formula; space group; case; method; remark; result; lab value
rhombohedral GeSb2STe3; R3m, rhombohedral; two-dimensional (2D) nanosheet, 1-layer; DFT-LDA; -; calculated E_gap 0.36 eV; -
TaWSe2Te2; P3m1; Bi substituting for Te (next to 3 Ta), 1 in 8; DFT-LDA; doubtful: the average over energy may be far from the value at the Fermi level itself, and can even change the other way; electronic density of states near the Fermi level (within about 0.4 eV) 0.362 states/eV per atom; -
Co; Fm-3m; (110) surface, 10.0 Å film; GGA-PBE; -; magnetic moment per atom 1.70 Bohr magnetons per atom; -
orthorhombic tridymite (SiO2); C222_1, orthorhombic; (110) face, 13.2 Å thin film; GGA-PBEsol; -; ionization energy 6.56 eV; SiO2 (amorphous): ionisation energy 9.4 eV
orthorhombic HInO2; Pmn2_1, orthorhombic; (100) face, 4.9 Å thin film; SevenNet-0+D3(BJ) (machine-learned potential); -; surface energy per unit area 1.46 J/m²; -
HfS2; P63mc; sheet, 2 layers; r2SCAN+rVV10; -; electron affinity (EA) 5.16 eV; -
orthorhombic ordered W0.2Mo0.8; Fmmm, orthorhombic; (010) face, 6.7 Å thin film; EAM (force field); -; surface energy per unit area 2.24 J/m²; -
rhombohedral ordered In0.5Ga0.5Se; R3m, rhombohedral; two-dimensional (2D) nanosheet, 1-layer; DFT-LDA; doubtful: it includes the strain energy of another functional's geometry; heat of formation -0.44 eV atom⁻¹; -
monoclinic HfZr2N3; P2_1/m, monoclinic; V(N)^{0} center (next to 2 Hf and 4 Zr), cell size N_atoms = 24; GGA-PBEsol; -; electronic density of states near the Fermi level (within about 0.4 eV) 0.342 states/eV per atom; -
Zr2Au; I4/mmm; (100) surface, 9.9 Å film; GGA-PBE; -; calculated E_gap 0.00 eV; -
Fe; -; (111) surface slab, approximately 10 Å thick; GGA-PBEsol; doubtful; magnetic moment per atom 0.19 Bohr magnetons per atom; -
SrZrAl2Ge2; Imm2; -; PET-OMAD-S (machine-learned potential); -; "modulus of rigidity (Hill average) 29.88 GPa; Hill-averaged Young's modulus 79.29 GPa; Hill-averaged Poisson ratio 0.327; isotropic aggregate V_P 4.792 km/s; speed of sound (shear waves, polycrystal) 2.430 km/s; elastic-constant Debye temperature T_D 295.4 K"; -
InSbSe3; -; sheet; GGA-PBE; -; "unit cell dimension a 4.052 angstrom; vertical distance between the top and bottom atoms 6.604 angstrom"; -
monoclinic IrPd2NiGe2; P2_1/m, monoclinic; -; SevenNet-0 (machine-learned potential); -; min. optical phonon freq. at Γ (imag. as negative) 49.77 cm-1; -
HfSe2; -; sheet; TPSS; -; ionization energy 5.53 eV; -
CaIn2; P63/mmc; (11-20) surface, 9.7 Å film; GGA-PBEsol; -; surface energy per unit area 0.88 J/m²; -
trigonal ordered Mg0.5Cd0.5Te; P3m1, trigonal; As(Te) center (next to 3 Cd and 1 Mg), 1 out of 18; GGA-PBEsol; -; substitutional energy 1.64 eV; -
InGaP2; P3m1; (11-20) surface, 10.0 Å film; LAK; -; ionization energy 5.65 eV; -
Rh2S3; R-3c; (0001) surface, 5.3 Å film; GGA-PBE; -; "average nearest-neighbour interatomic distance 2.238 angstrom; vertical distance between the film's topmost and bottommost nuclei 4.008 angstrom; minimum distance between any two atoms 2.205 angstrom"; -
rhombohedral CuNbO3; R-3c, rhombohedral; -; SevenNet-0 (machine-learned potential); -; mean atomic volume 11.5 A^3/atom; CuNbO3 (C2/m): volume 13.54 Å³/atom (diffraction)
MgCdCl4; -; sheet; revPBE+D3; -; "calculated largest gap near E_F 4.564 eV; calculated HOMO-LUMO energy gap ΔE_HL 4.564 eV"; -
cubic VFeSb; -; (110) face, 10.1 Å thin film; GGA-PBEsol; doubtful; "average nearest-neighbour interatomic distance 2.370 angstrom; vertical distance between the film's topmost and bottommost nuclei 8.557 angstrom; minimum distance between any two atoms 2.212 angstrom"; -
monoclinic Sn2GeSiO8; C2, monoclinic; -; GGA-PBEsol; -; calculated E_gap 2.59 eV; -
tetragonal ordered W0.5Mo0.5O3; P4cc, tetragonal; Nb(W) center, 1 out of 4; HSE03; doubtful; "net spin magnetisation per cell 0.001 μB; largest atomic spin magnetic moment 0.000 μB"; -
KSbSe2; P2/c; (001) surface, 6.3 Å film; DFT-LDA; -; electron affinity (EA) 4.09 eV; -
Th2S3-type Ti2O3; -; (001) face, 8.2 Å thin film; GGA-PBE; -; surface energy per unit area 1.69 J/m²; -
tetragonal ordered Al0.5In0.5; P4/mmm, tetragonal; -; rSCAN; -; electronic density of states near the Fermi level (within about 0.4 eV) 0.405 states/eV per atom; -
monoclinic ZrSn2S6; C2/m, monoclinic; two-dimensional (2D) nanosheet, 1-layer; rev-vdW-DF2; -; ionization energy 6.78 eV; -
orthorhombic ordered PdGe0.5Si0.5; Pmn2_1, orthorhombic; (100) face, 5.2 Å thin film; GGA-PBEsol; -; surface energy per unit area 1.39 J/m²; -
tetragonal NbNiAl2; I-4m2, tetragonal; Ta(Nb) center, dopant: Ta, 11.1%; GGA-PBEsol; -; electronic density of states near the Fermi level (within about 0.4 eV) 0.800 states/eV per atom; -
orthorhombic Ir2Co; Immm, orthorhombic; (100) face, 6.7 Å thin film; GGA-PBE; -; "electronic density of states near the Fermi level (within about 0.2 eV) 1.297 states/eV per atom; spin polarisation of the electronic states near the Fermi level -18.41 %; largest atomic spin magnetic moment 1.691 μB"; -
MgCdSn2O6; R3; V substituting for Sn (site 1 of 2), 1 in 8; HSEsol; -; "calculated HOMO-LUMO energy gap ΔE_HL 2.389 eV; net spin magnetisation per cell 1 μB; largest atomic spin magnetic moment 0.788 μB"; -